According to PBE, lithium aluminum silicide (LiAlSi) [P4/nmm, no. 129] has a ΔHf of -0.1 eV per atom.
According to r²SCAN, skutterudite RhSb₃ has a ΔHf of -0.4 eV per atom. Experiment gives it a formation enthalpy of -135.2 kJ/mol (powder, high-temperature direct synthesis calorimetry).
According to r²SCAN, LaAcO₂Te [P4/mmm, no. 123] has a ΔHf of -3.3 eV per atom.
According to r²SCAN, LaZn₂In₂ intermetallic [I4/mmm, no. 139] has a ΔHf of -0.5 eV per atom.
At the r²SCAN level, Mn4BeB4 [Immm] shows a ΔHf of -0.4 eV per atom.
At the r²SCAN level, MgAuGa₄ intermetallic [I4/mcm, no. 140] shows a ΔHf of -0.1 eV per atom.
According to r²SCAN, pyrite IrSe₂ has a ΔHf of -0.3 eV per atom.
At the r²SCAN level, tantalum nickel hydride (Ta₄Ni₃H) [Amm2, no. 38] shows a ΔHf of -0.2 eV per atom.